Calculated properties

| Formula | Symmetry | System | Functional | Remark | Highest Γ-point phonon frequency [cm^-1] | experiment |
|---|---|---|---|---|---|---|
| ordered CuSe₀.₅Te₀.₅ | P6̄m2, #187 | -0.8% uniaxial deformation along [0001] | PBEsol | without LO-TO splitting | 194 | - |
| MgCrO₂ | P4/mmm, #123 | - | PBEsol | not the ground state; without LO-TO splitting | 678 | - |
| cadmium monoxide | P4₂/mnm, #136 | - | PBEsol | without LO-TO splitting | 489 | CdO (rocksalt, Fm-3m): highest zone-centre phonon = 262 cm⁻¹ (infrared measurements) |
| ordered Cd₀.₅Zn₀.₅O | P3m1, #156 | (0001) plane strained biaxially by -1% | PBE | without LO-TO splitting | 517 | - |
| Mg₂ZnO₃ | Immm, #71 | +2% (010) biaxial strain, out-of-plane dimension fixed | PBE | without LO-TO splitting | 454 | - |
| ordered Sn₀.₂Ge₀.₄Si₀.₄ | R3m, #160 | - | PET-OMAD-S (machine-learned potential) | without LO-TO splitting | 453 | - |
| elemental silicon-III | - | - | PBE | doubtful; without LO-TO splitting | 446 | Si (Fd-3m): highest zone-centre phonon = 523 cm⁻¹ (298 K, Raman scattering) |
| ordered Ga₀.₅Al₀.₅P | P4̄m2, #115 | (001) plane strained biaxially by -1% | PBE | without LO-TO splitting | 428 | - |
| hcp nickel | P6₃/mmc, #194 | - | PBEsol | without LO-TO splitting | 309 | - |
| InGa2As3 | Imm2 | +1% biaxial strain in the (010) plane | MACE-MPA-0 (machine-learned potential) | without LO-TO splitting | 240 | - |
| MgCuZn2 | Fm-3m | - | PET-OMat-S (machine-learned potential) | without LO-TO splitting | 269 | - |
| InGa2As2Sb | Imm2 | -2% biaxial strain in the (001) plane | PBEsol | without LO-TO splitting | 262 | - |
| LiBaGaF₆ | P312, #149 | - | PBE | without LO-TO splitting | 503 | - |
| Fe2Co3Ni3 | P4mm | - | EAM (force field) | without LO-TO splitting | 310 | - |
| Pb₈Sb₄OH₂ | I4/mmm, #139 | - | MACE-MPA-0 (machine-learned potential) | without LO-TO splitting | 817 | - |
| PbSi₂CGe₂ | Imm2, #44 | - | PET-OMat-S (machine-learned potential) | doubtful: it relaxed to a cell whose proportions differ from the given one's by over 8%; without LO-TO splitting | 880 | - |